Computed values

Within DFT (r2SCAN), the (22-43) C40 tantalum disilicide surface is found to have a work function of 4.47 eV. Experimentally, TaSi2 (P6222) has a work function of 4.71 eV (298 K).

Within an independent-particle absorption spectrum (r2SCAN+rVV10, shifted to HSE06's gap), rubidium potassium gold antimonide (RbKAuSb) (Pmmn, no. 59) is found to have a theoretical height of the onset of absorption above the band gap of 0.37 eV, a birefringence at 589 nm of 1.222 and a refractive index at 589 nm of 3.53.

copper germanide (CuGe₂) (Fm-3m, no. 225) was studied in DFT (r2SCAN), where its root-mean-square Fermi velocity equals 12.13 10⁵ m/s, its plasma frequency along a equals 9.19 eV, its plasma frequency along b equals 9.19 eV and its plasma frequency along c equals 9.19 eV.

the Ru-Ir compound RuIr₂ (P6₃/mmc, no. 194) was studied in r2SCAN+rVV10, where its volume equals 13.9 Å³/atom.

The (100) surface of GaSbO4 (I41md) was studied in DFT (r2SCAN), where its ionization energy equals 8.05 eV.

Ni2In2GaSnO8 (Cm) was studied in DFT (r2SCAN) (remark: the magnetic order is undecided), where its largest atomic moment equals 1.56 μB, its magnetisation equals 0.25 T, its size of the spin polarisation at Fermi level equals 72 % and its lead of parallel spins over the best other order equals 3 meV per magnetic atom.

Within r2SCAN+rVV10, Bi₄Na₃O₄Cl₇ (I4/mmm, no. 139) is found to have a volume of 20.0 Å³/atom.

Within DFT (r2SCAN), HgCsSbTe₃ (Pmn2₁, no. 31) is found to have a net magnetic moment of 0.00 μB/atom.

BaSbO₃ (R-3, no. 148) was studied in hybrid DFT (HSE06), where its theoretical band gap equals 1.53 eV. In experiments on BaSbO3 (breathing-distorted cubic perovskite, Fm-3m), the smallest direct gap is 2.54 eV (powder, 300 K, diffuse reflectance spectroscopy).

the Y-Co-Sn compound YCoSn (Pnma, no. 62) (double counting: fixed, bands: r2scan, kelvin: 600) was studied in r2SCAN+DMFT at 600 K with a fixed double counting (remark: with mostly assumed scattering), where its paramagnet's electronic thermal conductivity at 600 K by DMFT equals 10.0 W/(m K).

Within DFT (r2SCAN), the (11-20) MgSi₁₂C₁₂ surface (P3m1, no. 156) is found to have a surface energy of 3.02 J/m2.

Within r2SCAN+rVV10, FeZrTe (F-43m) is found to have a formation energy of -0.47 eV/atom.

Within TASK, GeSi4O2S4 (I-4m2) is found to have a theoretical band gap of 3.20 eV.

CsNa2Sn2Cl7 (Fmm2) was studied in DFT (r2SCAN), where its shear modulus equals 7 GPa and its Young's modulus equals 16 GPa.

praseodymium tetraboride (P4/mbm, no. 127) was studied in isotropic Eliashberg theory in r2SCAN, where its superconducting temperature by isotropic Eliashberg theory equals 0.0 K.

The (100) surface of cesium tantalum antimonide (Cs₃TaSb₈) (C2, no. 5) was studied in r2SCAN+rVV10, where its surface energy equals 0.17 J/m2.

Within DFT (r2SCAN), yttrium tetraboride (P4/mbm, no. 127) is found to have a formation energy of -0.66 eV/atom. Experimentally, it has a formation enthalpy of -261.7 kJ/mol, or -0.5425 eV/atom (UB4 type, 298 K, reaction calorimetry with Pt).

Within DFT (r2SCAN), YCa₃B₈O₁₅N (P6₃, no. 173) is found to have a density of 3.64 g/cm³, an energy above competing phases of 120 meV/atom and a cohesive energy of 6.61 eV/atom.

The (131) surface of scandium hafnium sulfide (ScHf₃S₆) (C2/m, no. 12) was studied in r2SCAN+rVV10, where its surface energy equals 0.77 J/m2.

Within DD-RSH-CAM, B6P (R-3m) is found to have a theoretical band gap of 3.35 eV. In experiments on B6P (R-3m), the band gap is 3.3 eV (300 K, indirect).

Within hybrid DFT (HSE06), ScGeSbTe4 (Pnma) is found to have a theoretical least direct gap of 0.73 eV.

Within DFT (r2SCAN), chromium cobalt boride (CrCoB₈) (P2/m, no. 10) is found to have a bulk modulus of 263 GPa.

YNa₃Si₆O₁₅ (C2/m, no. 12) was studied in Boltzmann equation in r2SCAN, where its share of the lattice thermal conductivity that is tunnelling between modes at 300 K by the Boltzmann equation in r2SCAN equals 23.00 % and its mean width of the phonons, as a share of their frequency, at 300 K by the Boltzmann equation in r2SCAN equals 2.70 %.

Within DFT (r2SCAN), the (010) surface of scandium titanium oxide (Sc₄TiO₈) (Cm, no. 8) is found to have a surface energy of 0.95 J/m2.